Computed values

We ran MACE-MPA-0+D3(BJ) (machine-learned potential) on BaNCSCl (P2<sub>1</sub>/m) and found that its formation energy from the elements is -1.3 eV atom⁻¹.
When ScTaO<sub>4</sub> (scandium tantalate) (P-1) is calculated with r2SCAN meta-GGA, the a-axis length is 5.001 Å, the cell parameter along the b axis is 5.123 Å, the lattice parameter c is 5.219 Å, the D<sub>calc</sub> is 7.306 g/cm³, the mean nearest-neighbour distance is 1.982 Å and the minimum atomic pair distance r<sub>min</sub> is 1.890 Å.
When a 2D form of alpha-platinum dioxide (P-3m1) (4-layer slab) is calculated with PBE+D3(BJ), the calculated lowest direct bandgap is 1.963 eV.
We ran DFT (PBE) on the (100) surface of MnGaGe (P4/nmm) (3.9 Å thin film) and found that its net magnetization is 1.1 Bohr magnetons per atom.
Experimentally, CuCl (P63mc) has a volume of 21.25 Å³/atom (diffraction). When wurtzite copper(I) chloride (P6<sub>3</sub>mc) is calculated with DFT (PBEsol), the volume per atom is 19 A^3/atom.
When the (001) surface of Co2Ni2Cu (Immm) (6.2 Å film) is calculated with DFT (PBEsol), the mean nearest-neighbour distance is 2.374 Å, the height difference between the highest and lowest nuclei in the film is 4.789 Å and the minimum atomic pair distance r<sub>min</sub> is 2.369 Å.
We ran optB88-vdW on the (100) surface of SiGeO<sub>4</sub> (Cmmm) (9.2 Å thin film) (remark: doubtful: it includes the strain energy of another functional's geometry) and found that its surface energy γ is 1.6 J/m2.
We ran DFT (PBEsol) on a slab model of the (010) surface of NiCu<sub>2</sub> (approximately 11 Å thick, with Al on the outermost Cu sites) and found that its average DOS within approximately ±0.2 eV of the Fermi level is 0.545 states/eV per atom.